| compound | symmetry | system | observed | theory | result |
|---|---|---|---|---|---|
| MgInAlO4 | R3m, rhombohedral | (0001) plane strained biaxially by +1.6% | - | GGA-PBEsol | atomic volume 11.4 Å³/atom |
| Sc2MgCdIn2O8 | Pm | - | - | MACE-MPA-0 (machine-learned potential) | frequency of the lowest Γ-point optical mode (negative values denote imaginary frequencies) 61.88 cm-1 |
| Hf4ZrN5 | I4/m, tetragonal | - | - | r²SCAN | formation energy per atom -1.99 eV per atom |
| ferrous chloride | R-3m, rhombohedral | (0001) plane strained biaxially by -0.75% | unstrained FeCl2 (CdCl2 type, R-3m): a = 3.593, c = 17.6 Å (298 K); unstrained FeCl2 (lawrencite, R-3m): density = 3.212 g/cm³ (X-ray) | rev-vdW-DF2 | a 3.445 Å; cell parameter along the c axis 17.63 Å; crystallographic density D_x 3.486 g/cm³; average nearest-neighbor distance ⟨d_NN⟩ 2.443 Å; minimum first-shell distance around Fe 2.443 Å; maximum first-shell Fe–neighbour separation r_max 2.443 Å |
| cubic boron phosphide | - | - | band gap = 2.0 eV (zinc blende) | PBE0@PBE | calculated bandgap 2.63 eV |
| Mg2SiGeO6 | R3, rhombohedral | - | - | MACE-MPA-0 (machine-learned potential) | formation energy per atom -2.57 eV per atom |
| GdYBi2 | R-3m, rhombohedral | - | - | r²SCAN | magnetic moment per atom 1.75 Bohr magnetons per atom |
| α-ZrSi | Pnma | - | volume = 17.41 Å³/atom (diffraction) | GGA-PBEsol | atomic volume 17.3 Å³/atom |
| HfZrN2 | P4/mmm | at 9 GPa | - | GGA-PBEsol | a 3.167 Å; cell parameter along the c axis 4.475 Å; crystallographic density D_x 11.02 g/cm³; average nearest-neighbor distance ⟨d_NN⟩ 2.237 Å; minimum first-shell distance around Zr 2.237 Å; maximum first-shell Zr–neighbour separation r_max 2.239 Å |
| zirconium nitride | P6_3/mmc, hexagonal | under uniaxial strain of +1% in the [0001] direction | - | DFT-LDA | frequency of the lowest Γ-point optical mode (negative values denote imaginary frequencies) 124.6 cm-1 |
| GaAl3N4 | P-43m, cubic | - | Al0.75Ga0.25N (alloy, wurtzite, P63mc): band gap = 5.25 eV (film, 300 K, deep-UV photoluminescence) | r²SCAN | calculated bandgap 4.00 eV |
| EuZn2Ge2 | P4/nmm | - | - | GGA-PBEsol | atomic volume 18.9 Å³/atom |
| RbBe2BO3F2 | R32, rhombohedral | -3.6% (0001) biaxial strain, out-of-plane dimension fixed | - | GGA-PBEsol | harmonic average of the effective mass of holes over crystal directions 1.675 m0; ΔE vs. the undeformed cell 31.83 meV per atom; average in-plane stress (σ_xx + σ_yy)/2 (tensile > 0) -11.67 GPa |
| CuInPI | I2_12_12_1, orthorhombic | (100) plane strained biaxially by +3% | - | DFT-LDA | ΔE vs. the undeformed cell 6.960 meV per atom; average in-plane stress (σ_xx + σ_yy)/2 (tensile > 0) 1.383 GPa |
| TiAlCu2 | P4mm, tetragonal | using the TiCoCu2 cell parameters | - | r²SCAN | density of electronic states g(E) within roughly 0.2 eV on either side of the Fermi level 0.505 states/eV per atom; mean Fermi velocity ⟨v_F⟩ 3.743 10⁵ m/s |
| Pb5STe4 | I4/mmm, tetragonal | 1 GPa | - | GGA-PBEsol | atomic volume 31.3 Å³/atom |